[r2SCAN] rock-salt SnAs in Fm-3m: electron-phonon resistivity at 300 K = 9.4 micro-ohm cm; vs experimental value: resistivity 50 μΩ cm (298 K)
[r2SCAN] HfTaSi in No. 46: electron-phonon resistivity at 300 K = 28.2 micro-ohm cm
[PBEsol] hexagonal close-packed zinc, ε_biax = +3% in the (11-20) plane: electron-phonon resistivity at 300 K = 10.0 micro-ohm cm; vs experimental value: unstrained Zn (P63/mmc): resistivity 5.916 μΩ cm (298 K, near room temperature)
[PBEsol] Cu in Fm-3m, at 16 GPa: electron-phonon resistivity at 300 K = 1.4 micro-ohm cm; vs experimental value: Cu (fcc, Fm-3m) at ambient pressure: resistivity 1.7 μΩ cm (298 K)
[PBEsol] NaCl-type scandium monosulfide, +2.25% strain along the [110] axis, no transverse cell relaxation: electron-phonon resistivity at 300 K = 34.8 micro-ohm cm; vs experimental value: unstrained ScS (Fm-3m): resistivity 20 μΩ cm (300 K)
[PBEsol] Pt2Ga3 in P-3m1, on the lattice of Pt2Cu3: electron-phonon resistivity at 300 K = 14.1 micro-ohm cm
[PBEsol] TiMoN2 in No. 187 (remark: doubtful): electron-phonon resistivity at 300 K = 42.7 micro-ohm cm
[r2SCAN] 3R-calcium digermanide (remark: doubtful): electron-phonon resistivity at 300 K = 54.0 micro-ohm cm
[r2SCAN] TaVC2 in P-3m1: electron-phonon resistivity at 300 K = 30.9 micro-ohm cm
[r2SCAN] fcc zirconium: electron-phonon resistivity at 300 K = 34.8 micro-ohm cm; vs experimental value: Zr (α, P63/mmc): resistivity 41 μΩ cm (293 K)
[PBEsol] Nb2AlC MAX phase in No. 194, -4.5% biaxial strain in (10-10), no Poisson relaxation: electron-phonon resistivity at 300 K = 11.7 micro-ohm cm; vs experimental value: unstrained Nb2AlC (211 MAX phase, P63/mmc): resistivity 39 μΩ cm (300 K)
[PBEsol] TiTaC2 in No. 141: electron-phonon resistivity at 300 K = 14.9 micro-ohm cm
[PBEsol] face-centered cubic palladium, ε_biax = -3% in the (001) plane: electron-phonon resistivity at 300 K = 8.0 micro-ohm cm; vs experimental value: unstrained Pd (Fm-3m): resistivity 11 μΩ cm (293 K)
[PBEsol] AuCu in P4/mmm, on the lattice of NiCu: electron-phonon resistivity at 300 K = 1.3 micro-ohm cm; vs experimental value: unstrained AuCu (Fm-3m): resistivity 14 μΩ cm (atomically disordered)
[PBEsol] gallium-I, shear strain of +1.8% between the [010] and [001] directions: electron-phonon resistivity at 300 K = 12.6 micro-ohm cm; vs experimental value: unstrained Ga (Cmce): resistivity 15.2 μΩ cm (298 K)
[PBEsol] fluorite-type lanthanum dihydride in No. 225, ε_biax = +0.5% in the (001) plane: electron-phonon resistivity at 300 K = 16.4 micro-ohm cm; vs experimental value: unstrained LaH2 (Fm-3m): resistivity 30 μΩ cm (295 K)
[PBEsol] fcc titanium: electron-phonon resistivity at 300 K = 36.1 micro-ohm cm; vs experimental value: Ti (P63/mmc): resistivity 43.1 μΩ cm (295 K, ideal resistivity)
[r2SCAN] fcc iridium in No. 225, +3% biaxial strain in (001), no Poisson relaxation: electron-phonon resistivity at 300 K = 6.9 micro-ohm cm; vs experimental value: unstrained Ir (ccp, Fm-3m): resistivity 4.71 μΩ cm (273 K)
[PBEsol] Ni2Ga3 in No. 164, ε_biax = +2% in the (0001) plane: electron-phonon resistivity at 300 K = 8.4 micro-ohm cm
[PBEsol] rhombohedral molybdenum diboride, +1.5% biaxial strain in (0001), no Poisson relaxation: electron-phonon resistivity at 300 K = 10.4 micro-ohm cm; vs experimental value: unstrained MoB2 (phase not stated): resistivity 45 μΩ cm (293 K)
[PBEsol] TiWAl6 in No. 123: electron-phonon resistivity at 300 K = 46.6 micro-ohm cm
[PBEsol] AlB2-type magnesium diboride in No. 191: electron-phonon resistivity at 300 K = 5.9 micro-ohm cm; vs experimental value: resistivity 9.6 μΩ cm (polycrystal, 300 K)
[PBEsol] rock-salt lanthanum monosulfide, ε_biax = -0.8% in the (001) plane: electron-phonon resistivity at 300 K = 13.7 micro-ohm cm; vs experimental value: unstrained LaS (cubic, Fm-3m): resistivity 25 μΩ cm
[PBEsol] antiperovskite La3InN in No. 221: electron-phonon resistivity at 300 K = 33.7 micro-ohm cm